First-principles data

With PBE+D3, we obtain for spinel zinc gallate (remark: doubtful: it includes the strain energy of another functional's geometry) a formation energy per atom of -1.86 eV/atom. Calculations on a neutral missing arsenic atom (next to 2 Al and 2 Ga) in AlGa3As4 (Amm2) (relative to the pure elements, supercell of 32 atoms) with DFT-PBEsol (remark: doubtful) yield an E_f of 3.52 eV. With DFT-PBE, we obtain for Al2Sc3N5 (C2/m) an average electron effective mass of 0.34 m₀. With PET-MAD-S 1.6 (machine-learned potential), we obtain for a neutral indium antisite on the arsenic site in GaInNAs (R3m) (relative to the pure elements, supercell of 28 atoms) an E_f of 2.74 eV. With DFT-HSE06, we obtain for the (110) face of ThSiO4 (thorium silicate) (I4_1/amd) (5.0 Å thin film) an IP of 7.88 eV. With DFT-r2SCAN, we obtain for rhombohedral barium titanate (R3m) a cell length a of 5.680 angstrom and a c-axis lattice parameter of 6.993 angstrom. Experiment gives it a = 5.654, c = 6.954 Å (diffraction). Calculations on TiGeSi(001) surface (C2/c) (8.7 Å thin film) with DFT-PBE yield a γ_surf of 1.67 J m⁻². With DFT (LDA), we obtain for GaLiCs2H5F (Cm) a volume per atom of 14.9 Å³ per atom. With DFT-PBEsol, we obtain for silicon substituting for indium in InSc3N4 (P4/mmm) (substitution level 1/4) a substitution energy of -1.23 eV. Calculations on a neutral B interstitial in Ti2ReB2 (P4/mbm) (30-atom cell) with DFT-PBEsol yield a mean density of states in a window of roughly ±0.4 eV centred on E_F of 0.296 states/eV per atom. With DFT-PBEsol, we obtain for Nb2CP MAX phase a formation energy per atom of -0.90 eV/atom. With rSCAN, we obtain for bcc molybdenum(001) surface (9.5 Å thin film) (remark: doubtful: it includes the strain energy of another functional's geometry) a γ_surf of 3.32 J m⁻². When Mo (Im-3m) is measured, the mean surface energy is 1.96 J/m² (solid-vapor, at the melting point).